First-principles data

r2SCAN meta-GGA run on monoclinic Si7C6Ge [#8] finished: mean atomic volume = 12 A^3/atom
DFT (PBE) run on trigonal SnZn2Te3 [#156], pressurized to 2 GPa finished: mean atomic volume = 32 A^3/atom
DFT-LDA run on SnSi3O8 [C2/m] finished: mean atomic volume = 9 A^3/atom
PBEsol+D3(BJ) run on KLuS2 [R-3m], +1.5% biaxial strain in the (10-10) plane finished: mean atomic volume = 23 A^3/atom [observed: unstrained KLuS2 (R-3m): volume = 24.61 Å³/atom (301 K, diffraction)]
PET-OMat-S (machine-learned potential) run on monoclinic Pd3CoB4 [#6] finished: mean atomic volume = 10 A^3/atom
DFT (PBEsol) run on alpha-quartz SiO2 [P3221] finished: mean atomic volume = 13 A^3/atom [observed: volume = 12.58 Å³/atom (diffraction)]
SCAN run on cubic ThPdSn [#216] finished: mean atomic volume = 26 A^3/atom
DFT (PBEsol) run on tetragonal TaSbV2O10 [#75] finished: mean atomic volume = 13 A^3/atom
SevenNet-l3i5+D3(BJ) (machine-learned potential) run on cubic La4ZnAs4O [#215] finished: mean atomic volume = 25 A^3/atom
r2SCAN+rVV10 run on ZnO finished: mean atomic volume = 12 A^3/atom [observed: volume = 11.90 Å³/atom (298 K, diffraction)]
DFT (PBEsol) run on Na3As-type Na3Sb, biaxially strained by +0.8% in the (0001) plane finished: mean atomic volume = 29 A^3/atom [observed: unstrained Na3Sb (P63/mmc): volume = 29.48 Å³/atom (diffraction)]
DFT (PBE) run on tetragonal Ga3PAs2 [#119] finished: mean atomic volume = 23 A^3/atom
DFT (PBE) run on MoPAs [Cm], +1.6% uniaxial strain along [100] finished: mean atomic volume = 16 A^3/atom
DFT (PBEsol) run on orthorhombic Co5Pd [#38], biaxially strained by +3% in the (001) plane finished: mean atomic volume = 12 A^3/atom
Tersoff (force field) run on zinc-blende BeO, biaxially strained by +0.8% in the (111) plane finished: mean atomic volume = 8 A^3/atom [observed: unstrained BeO (P63mc): volume = 6.90 Å³/atom (diffraction)]
optB88-vdW run on Se [P3121], +1% uniaxial strain along [0001] finished: mean atomic volume = 27 A^3/atom [observed: unstrained Se (P3221): volume = 27.10 Å³/atom (diffraction)]
PET-OMat-S (machine-learned potential) run on rhombohedral In2Ga2AlN5 [#160], ε_[11-20] = +1%, uniaxial finished: mean atomic volume = 11 A^3/atom
revPBE+D3(BJ) run on anti-CdCl2-type Cs2O [R-3m], -2.25% biaxial strain in the (0001) plane finished: mean atomic volume = 33 A^3/atom [observed: unstrained Cs2O (R-3m): volume = 33.10 Å³/atom (diffraction)]
DFT (PBE) run on monoclinic HfZrO4 [#7] finished: mean atomic volume = 12 A^3/atom
SevenNet-0 (machine-learned potential) run on tetragonal CdHgSTe [#123], pressurized to 3 GPa finished: mean atomic volume = 25 A^3/atom
PBE+D3(BJ) run on InSb3Te6 [R3m] finished: mean atomic volume = 31 A^3/atom
MACE-MPA-0 (machine-learned potential) run on Sr2AlTaO6 [P4/mmm], at 6 GPa finished: mean atomic volume = 12 A^3/atom
r2SCAN meta-GGA run on cubic CoSn [#221] finished: mean atomic volume = 15 A^3/atom
SevenNet-0 (machine-learned potential) run on Y2O3 [R-3c], at 2 GPa finished: mean atomic volume = 15 A^3/atom [observed: Y2O3 (Ia-3) at ambient pressure: volume = 14.90 Å³/atom (295 K, diffraction)]